* PdAu2InSn (P3m1): GGA-PBEsol average DOS within approximately ±0.2 eV of the Fermi level 0.323 states/eV per atom
* Nb8Al2C3N3 (P-3m1), +2.25% strain applied along the [0001] axis: SCAN average DOS within approximately ±0.4 eV of the Fermi level 0.392 states/eV per atom
* CdIn2HfO6 (P-6m2): r²SCAN ρ_calc 7.390 g/cm^3, mean nearest-neighbor separation 2.071 Å, lattice constant a 3.540 Å, c lattice constant 12.77 Å, mean distance between the hafnium site and the 5 closest atoms 2.026 Å
* WNbSe2Te2 (P-6m2): rev-vdW-DF2 average DOS within approximately ±0.2 eV of the Fermi level 0.587 states/eV per atom
* Nb5CN4 (R-3m): AM05 (remark: doubtful: it includes the strain energy of another functional's geometry) ΔE_f -1.02 eV/atom
* 24R-silicon carbide, ε_biax = +3.6% in the (0001) plane: Tersoff (force field) average volume per atom 10.4 Å³ per atom; vs expt.: unstrained SiC (24-layer polytype, R3m): volume 10.37 Å³/atom (diffraction)
* PrRe2Fe6Ni4 (Immm): GGA-PBE ΔE_f 0.00 eV/atom
* lead selenide (Cmcm): r2SCAN+rVV10 ρ_calc 8.364 g/cm^3, mean nearest-neighbor separation 2.808 Å, lattice constant a 4.277 Å, unit cell dimension b 11.99 Å, c lattice constant 4.431 Å, mean distance between the selenium site and the 5 closest atoms 3.027 Å; vs expt.: PbSe (clausthalite, Fm-3m): density 8.1 g/cm³ (288 K)